First-principles data

## HfSSe [P-6m2]
DFT (r2SCAN) results
remark: doubtful: the gap is so narrow that the bands may be crossed or inverted
calculated E<sub>g</sub>^dir: 1.037 eV

## Ti<sub>2</sub>CuAl [Cmmm], at 2 GPa
optB88-vdW results
mean density of states in a window of roughly ±0.2 eV centred on E<sub>F</sub>: 1.060 states/eV per atom
mean Fermi speed: 2.995 10⁵ m/s

## rock-salt ScN [Fm-3m], +4.5% biaxial strain in the (001) plane
DFT-PBE results
remark: without LO-TO splitting
top zone-centre optical mode: 358 cm-1
lab value: ScN (Fm-3m): highest zone-centre phonon 340.7 cm⁻¹ (film, spectroscopic ellipsometry)

## SiGe [Pmma]
DFT-PBE results
cell volume per atom: 22.1 Å³ per atom

## YSnPBr [R3m], on the lattice of LuSnPBr
rVV10 results
mean density of states in a window of roughly ±0.2 eV centred on E<sub>F</sub>: 0.957 states/eV per atom
mean Fermi speed: 1.922 10⁵ m/s

## EuAu<sub>3</sub>Si [P4/nmm]
PBE+U results
magnetic moment per atom: 0.00 μ_B/atom

## ordered InTe<sub>0.25</sub>Se<sub>0.25</sub>S<sub>0.5</sub>, free-standing 2D crystal
DFT (r2SCAN) results
electron band mass: 0.22 m_0

## hexagonal NbSi<sub>2</sub>
DFT-PBE results
mean density of states in a window of roughly ±0.2 eV centred on E<sub>F</sub>: 0.391 states/eV per atom
Hill-averaged shear modulus G<sub>H</sub>: 141.3 GPa
E<sub>VRH</sub>: 334.1 GPa
elastic modulus C<sub>11</sub>: 348.0 GPa
elastic modulus C<sub>12</sub>: 69.39 GPa
elastic modulus C<sub>13</sub>: 77.91 GPa
lab value: shear modulus 153.2 GPa (single crystal, resonant ultrasound spectroscopy), Young's modulus 362.8 GPa (single crystal, resonant ultrasound spectroscopy), C11 380.2 GPa (single crystal, resonant ultrasound spectroscopy), C12 75.9 GPa (single crystal, resonant ultrasound spectroscopy), C13 88.3 GPa (single crystal, resonant ultrasound spectroscopy)

## ordered Cd<sub>0.5</sub>Zn<sub>0.5</sub>S<sub>0.5</sub>Se<sub>0.5</sub> [P3m1], +1% biaxial strain in the (0001) plane
DFT-PBE results
cell volume per atom: 25.0 Å³ per atom

## V<sub>6</sub>AsN<sub>2</sub> [P312], on the lattice of V6PN2
DFT (LDA) results
mean density of states in a window of roughly ±0.2 eV centred on E<sub>F</sub>: 0.734 states/eV per atom

## PtWS<sub>4</sub> [P2/m]
vdW-DF-cx results
cell volume per atom: 18.5 Å³ per atom

## 4H-ZnS
DFT-PBEsol results
static dielectric constant ε<sub>0</sub>: 8.9
lab value: ZnS (phase not stated): static permittivity 8.37 (single crystal, eps11 component)

## Li2BiNbO6 [R-3]
DFT (r2SCAN) results
Debye temperature from elastic constants: 548.9 K

## SrMnTiSe4 [Imma], -3% biaxial strain in the (001) plane
DFT-PBEsol results
a-axis lattice constant: 7.466 Å
b: 7.672 Å
c: 11.85 Å
mass density: 4.957 g/cc
mean nearest-neighbor separation: 2.541 Å
shortest Ti–neighbor distance in the first coordination shell: 2.516 Å

## Pb2ZrTiO6 [P4mm], -1% uniaxial strain along [110]
DFT-PBE results
calculated E<sub>g</sub>^dir: 2.591 eV

## W3VS8 [Pmm2], -0.8% uniaxial strain along [100]
DFT (LDA) results
mean density of states in a window of roughly ±0.4 eV centred on E<sub>F</sub>: 0.235 states/eV per atom

## tetragonal perovskite SrHfO<sub>3</sub>
DFT-PBEsol results
energy per atom referenced to the Pm-3m structure: -37.45 meV/atom

## FeNbO4 [F222]
PET-OMat-S (machine-learned potential) results
cell volume per atom: 12.9 Å³ per atom
lab value: FeNbO4 (P2/c): volume 10.82 Å³/atom (diffraction)

## MgCdSn2O6 [Pmn21], +1.5% biaxial strain in the (001) plane
DFT-PBEsol results
total energy per atom referenced to zero strain: 4.397 meV/atom
average in-plane stress (tensile positive): 4.192 GPa

## ZnIn<sub>5</sub> [R32]
DFT-PBE results
mean density of states in a window of roughly ±0.2 eV centred on E<sub>F</sub>: 0.455 states/eV per atom

## Ti<sub>2</sub>ZrMoC<sub>4</sub> [C2/m], -0.5% biaxial strain in the (001) plane
DFT (r2SCAN) results
cell volume per atom: 10.8 Å³ per atom

## NaZnSb [P4/nmm]
PET-OMAD-S (machine-learned potential) results
cell volume per atom: 23.8 Å³ per atom
lab value: volume 24.61 Å³/atom (diffraction)

## beta-InSe [P63/mmc]
DFT (LDA) results
calculated band gap: 0.15 eV
lab value: band gap 1.34 eV (as the energy of the lowest free exciton, at 17 K, by optical absorption, on a single crystal)

## PbVCSn [P3m1]
DFT-PBEsol results
mass density: 8.025 g/cc
mean nearest-neighbor separation: 2.212 Å
a-axis lattice constant: 3.446 Å
c: 7.826 Å
average distance from the Pb site to its 4 nearest neighbors: 2.939 Å

## Si2GeSn [P3m1], +3% uniaxial strain along [11-20]
GFN1-xTB (tight binding) results
cell volume per atom: 25.0 Å³ per atom

## ordered LiGaS<sub>0.5</sub>Se<sub>1.5</sub> [P3m1]
PBE+D3(BJ) results
lowest zone-center optical phonon frequency (negative if imaginary): -124.2 cm-1

## Ge<sub>3</sub>Ti<sub>5</sub>C<sub>5</sub>Sn<sub>3</sub> [P3m1]
rev-vdW-DF2 results
mean density of states in a window of roughly ±0.4 eV centred on E<sub>F</sub>: 0.545 states/eV per atom

## KLuHf2O6 [Amm2], at 8 GPa
DFT-PBE results
calculated band gap: 4.21 eV

## GaAl<sub>2</sub>P<sub>3</sub> [P3m1], -2.4% biaxial strain in the (0001) plane, other dimensions held
GFN1-xTB (tight binding) results
total energy per atom referenced to zero strain: 13.73 meV/atom
average in-plane stress (tensile positive): -4.578 GPa

## cubic antiperovskite Ca<sub>3</sub>NBi
PET-OMat-S (machine-learned potential) results
cell volume per atom: 23.8 Å³ per atom
lab value: volume 23.36 Å³/atom (diffraction)

## PdPt<sub>3</sub>Ge<sub>2</sub>Si<sub>2</sub> [Pm]
MACE-MPA-0 (machine-learned potential) results
remark: without LO-TO splitting
top zone-centre optical mode: 349 cm-1

## Hf<sub>2</sub>TiSiO<sub>8</sub> [I-4m2], +1.2% shear strain between [110] and [001]
DFT-PBEsol results
static dielectric constant ε<sub>0</sub>: 16.6